Simulation summary

crystal & symmetry & theory & atomic volume [Å3/atom] & measured \\
\hline
CdIn4Bi4S & R3m & r2SCAN+rVV10 & 35.3 & - \\
LaAu3Sn2 & P6/mmm & r2SCAN & 23.4 & - \\
La2BiO2 & I4/mmm & r2SCAN+rVV10 & 23.3 & - \\
K3MnO3 & P2_1/c & r2SCAN+U & 18.1 & volume 18.13 Å³/atom (diffraction) \\
Hf3GeN & Cmcm & PBEsol & 15.8 & - \\
SrLaCl5 & C2/c & r2SCAN & 26.4 & - \\
Ba2FeNbO6 (barium ferroniobate) & Fm-3m & r2SCAN & 13.4 & - \\
CsVN2 & Fd-3m & r2SCAN & 18.0 & - \\